Computed values

When the (11-20) surface of CaY2Te3 (P-3m1) (6.5 Å film) is calculated with r²SCAN, the electronic density of states near the Fermi level (within about 0.2 eV) is 0.420 states/eV per atom. When a neutral vacant Zr site (Va_Zr) (next to 12 Co and 4 Zr) in monoclinic Zr3Co8Zn (#8) (36-atom host supercell) is calculated with r²SCAN+rVV10, the electronic density of states near the Fermi level (within about 0.4 eV) is 0.873 states/eV per atom, the spin polarization around the Fermi energy is -42.12 %, the cell spin magnetic moment is 30.27 μB and the maximum spin magnetic moment on a single atom is 1.748 μB. When a B19′ NiTi(001) slab (thickness t = 9.3 Å) is calculated with r²SCAN, the mean nearest-neighbour (NN) spacing is 2.509 angstrom, the vertical distance between the film's topmost and bottommost nuclei is 7.178 angstrom and the shortest interatomic contact is 2.505 angstrom. We ran optB88-vdW on a neutral vacant Al site (Va_Al) in orthorhombic Sc2AlSi2 (#71) (40-atom host supercell) and found that its electronic density of states near the Fermi level (within about 0.4 eV) is 0.522 states/eV per atom. When Ba2BiNbO6 (double perovskite, R-3) is measured, the smallest direct gap is 3.24 eV (film, UV-vis transmission and reflection). We ran HSE on a monoclinic Ba2BiNbO6(010) slab (#12) (thickness t = 9.0 Å) and found that its calculated lowest direct bandgap is 1.635 eV. When an O dopant on a F site (O_F) in cubic Hg3S2F2 (#199) (6.25% O doping) is calculated with B1WC (remark: doubtful: the k-mesh, or the interpolation on it, may be too coarse), the calculated largest gap near E_F is 1.323 eV and the calculated HOMO-LUMO gap is 1.323 eV. When a neutral Ti antisite on the Al site (Ti_Al) (next to 5 Al, 8 Co and 1 Ti) in tetragonal TiCo5Al4 (#123) (40-atom supercell, referenced to the pure elements) is calculated with r²SCAN (remark: doubtful: it includes the strain energy of another functional's geometry), the E_f is -0.67 eV. When the (110) surface of CaMgYZn (P4mm) (12.6 Å film) is calculated with r²SCAN, the mean nearest-neighbour (NN) spacing is 3.085 angstrom, the vertical distance between the film's topmost and bottommost nuclei is 10.61 angstrom and the shortest interatomic contact is 2.943 angstrom. When a neutral vacant Ca site (Va_Ca) (next to 3 In, 3 Ir and 7 Sn) in monoclinic Ca2Ir2InSn3 (#8) (32-atom supercell, referenced to the pure elements) is calculated with r²SCAN, the E_f is 2.83 eV. We ran HSE on Zn substituting for Mg in Mg2TaPt3 (P4/mmm) (1 in 8) and found that its electronic density of states near the Fermi level (within about 0.4 eV) is 0.333 states/eV per atom. We ran PET-OMat-S (machine-learned potential) on the (001) surface of ferberite (FeWO4) (P2/c) (9.8 Å film) and found that its specific surface energy is 1.02 J/m^2. We ran HSE on orthorhombic La2Ru5Si4 (#69) and found that its electronic density of states near the Fermi level (within about 0.4 eV) is 0.182 states/eV per atom, its Voigt–Reuss–Hill shear modulus is 91.77 GPa, its E_Hill is 231.7 GPa and its polycrystalline Poisson's ratio ν (Hill average) is 0.263. When a neutral Ni antisite on the Cu site (Ni_Cu) (site 1 of 2) in tetragonal Ni3Cu4 (#139) (supercell of 35 atoms, under nickel-rich conditions) is calculated with r²SCAN, the E_f is 0.15 eV. We ran GGA-PBEsol on a neutral vacant Pt site (Va_Pt) (4-fold site) in tetragonal Ca2TiPt3Si4 (#115) (30-atom host supercell) and found that its electronic density of states near the Fermi level (within about 0.4 eV) is 0.508 states/eV per atom. When Bi substituting for Te (site 2 of 4) in a sheet of TaMoTe4 (1 in 24) is calculated with optPBE-vdW, the electronic density of states near the Fermi level (within about 0.4 eV) is 0.423 states/eV per atom. When monoclinic Ru2NiCu (#10) is calculated with GGA-PBEsol, the lattice parameter a is 4.466 angstrom, the b-axis length is 2.595 angstrom and the cell length c is 4.509 angstrom.